Computed values

## Cu2Al2SeSTe2 (space group C2, no. 5), ε_[010] = +3%, uniaxial
optB88-vdW results
calculated energy gap: 0.7 eV

## Ba$_{2}$BiSbO$_{6}$ (space group R$\bar{3}$)
MACE-MPA-0 (machine-learned potential) results
volume: 16 Å3/atom
measured: volume 15.66 Å³/atom (diffraction)